Simulation summary

Calculations on naquite (iron monosilicide) (-1% equibiaxial strain in (111)) with PBE0 yield a theoretical minimum direct band gap of 2.264 eV. In the lab, unstrained FeSi (cubic FeSi (B20), P213) shows a smallest direct gap of 0.07 eV (single crystal, 7 K, spectroscopic ellipsometry). With DFT-PBE, we obtain for In7GaPSb7 (space group Cm, No. 8) (remark: doubtful: it includes the strain energy of another functional's geometry) an E_form of -0.10 eV per atom. Calculations on Hf2SnO6 (space group Immm, No. 71) with SevenNet-l3i5 (machine-learned potential) yield an atomic volume of 11.1 Å3/atom. With DFT-PBEsol, we obtain for Th3Si2 (space group P4/mbm, No. 127) (keeping the Th3Ge2 lattice) a theoretical electronic band gap of 0.00 eV. With GFN1-xTB (tight binding), we obtain for W2S3Se (space group P-3m1, No. 164) an energy relative to the P3m1 ordering of 5.636 meV per atom. Calculations on ZrTi3Se8 (space group P-4m2, No. 115) (-1% equibiaxial strain in (100)) with MS2 yield a mean density of states in a window of roughly ±0.4 eV centred on EF of 0.334 states/eV per atom. Calculations on Ga5AlN6 (space group P31m, No. 157) (+1.5% biaxial strain in (0001), no Poisson relaxation) with DFT-PBE yield an ε(0) of 11.0. Calculations on Rb3MnF6 (space group I4/mmm, No. 139) with DFT-PBEsol yield a net magnetic moment μ of 0.40 μB per atom. Calculations on 2H-LiNbS2 (space group P63/mmc, No. 194) with DFT-PBE yield an atomic volume of 16.0 Å3/atom. As measured, it has a volume of 15.49 Å³/atom (diffraction). With HSE06@PBE, we obtain for In3GaSe3S (space group P3m1) (+1.6% biaxial strain in the (0001) plane) a theoretical electronic band gap of 0.69 eV. Calculations on HfSi5Ge6 (space group Cm, No. 8) with DFT-PBEsol yield an E_form of 0.11 eV per atom. With DFT-PBEsol, we obtain for wurtzite indium monophosphide a single-crystal elastic constant C33 of 130.5 GPa, a single-crystal elastic constant C44 of 26.35 GPa, a Poisson's ratio (Voigt–Reuss–Hill average) of 0.295, a HV (empirical estimate) of 4.803 GPa, a polycrystalline longitudinal sound velocity of 4.781 km s⁻¹ and a speed of sound (shear waves, polycrystal) of 2.579 km s⁻¹. In the lab, InP (F-43m) shows a Poisson's ratio of 0.36, a longitudinal speed of sound of 5.13 km/s and a transverse speed of sound of 3.1 km/s. In the lab, InP (cubic, F-43m) shows a Knoop hardness of 535 kgf/mm² (298 K). With DFT-r2SCAN, we obtain for CrNiB8 (space group C2/m, No. 12) (remark: doubtful: it includes the strain energy of another functional's geometry) an E_form of 0.02 eV per atom. With MACE-MPA-0 (machine-learned potential), we obtain for WCoCuAl (space group P4mm, No. 99) (uniaxial [100] strain of +1%) an atomic volume of 13.1 Å3/atom. Calculations on SnVGe2 (space group P-4m2, No. 115) with DFT (LDA) yield a mean density of states in a window of roughly ±0.2 eV centred on EF of 0.795 states/eV per atom, a Fermi velocity averaged over the Fermi surface of 2.360 10⁵ m/s, a spin polarisation of the electronic states near the Fermi level of 62.52 % and a largest local spin magnetic moment μ_spin of 0.737 μ_B. With PET-MAD-S 1.6 (machine-learned potential), we obtain for a two-dimensional (2D) nanosheet of tungsten(IV) sulfide (WS2) (+2% in-plane biaxial strain) a lowest zone-center optical phonon frequency (negative if imaginary) of 254.5 1/cm. With DFT-r2SCAN, we obtain for Pb3GeSn2 (space group P3m1, No. 156) a volumetric mass density of 7.097 g/cm^3, an average nearest-neighbor distance ⟨dNN⟩ of 2.812 Å, a cell length a of 4.657 Å, a unit cell dimension c of 11.61 Å and a mean distance d_avg of the 4 nearest atoms from the Pb site of 2.923 Å. Calculations on Fe2PtNi2 (space group R-3m, No. 166) (keeping the Fe2CoNi2 lattice) with DFT (LDA) yield a net magnetic moment μ of 1.27 μB per atom. With PET-OMat-S (machine-learned potential), we obtain for Sn2Si4C5Ge (space group P3m1, No. 156) (+3% biaxial strain in (0001), no Poisson relaxation) an energy relative to the unstrained structure of 23.86 meV per atom and an average in-plane normal stress (+ tensile, − compressive) of 8.544 GPa. With MACE-MPA-0 (machine-learned potential), we obtain for TaNb3CP3 (space group R3m, No. 160) an E_form of -0.59 eV per atom. With PET-MAD-S 1.6 (machine-learned potential), we obtain for cubic perovskite rubidium trifluorocadmate (keeping the KCdF3 lattice) a lowest zone-center optical phonon frequency (negative if imaginary) of 72.79 1/cm. Calculations on CdSnO2 (space group P-6m2, No. 187) with r2SCAN+rVV10 yield a mean density of states in a window of roughly ±0.2 eV centred on EF of 0.207 states/eV per atom. Calculations on h-boron nitride (space group P63/mmc, No. 194) (external pressure of 3 GPa) with GLLB-SC yield an effective mass of electrons of 0.57 mₑ. With DFT-PBE, we obtain for CdMnS2 (space group R-3m, No. 166) (keeping the CdMnSe2 lattice) an average nearest-neighbor distance ⟨dNN⟩ of 2.762 Å and a mean distance d_avg of the 6 nearest atoms from the S site of 2.796 Å. With DFT-PBE, we obtain for K2BiNbO6 (space group Fm-3m, No. 225) (external pressure of 2 GPa) an atomic volume of 13.8 Å3/atom. Calculations on Hf3Nb2C5 (space group R-3m, No. 166) with MACE-MPA-0 (machine-learned potential) yield a bulk modulus of 295 GPa. Calculations on PdPt2 (space group P-3m1) with DFT-PBEsol yield an E_form of -0.03 eV per atom. Calculations on Zn6SeTe5 (space group P3m1) with DFT (LDA) yield an effective mass of electrons of 0.11 mₑ. With WC, we obtain for HfZrSi2 (space group P21/m, No. 11) (+1% biaxial strain in (001), no Poisson relaxation) a mean density of states in a window of roughly ±0.2 eV centred on EF of 0.238 states/eV per atom, an energy relative to the unstrained structure of 3.900 meV per atom and an average in-plane normal stress (+ tensile, − compressive) of 3.547 GPa. With DFT-PBE, we obtain for TiNbGeSi3 (space group C2, No. 5) (uniaxial [100] strain of -1%) (remark: doubtful: it includes the strain energy of another functional's geometry) an energy relative to the unstrained structure of 4.618 meV per atom. With HSE06@PBE, we obtain for Al4TeSe2S (space group P3m1) a theoretical minimum direct band gap of 2.057 eV. Calculations on TlAg3Se2 (space group C2/m, No. 12) with DFT-PBE yield a theoretical electronic band gap of 0.34 eV.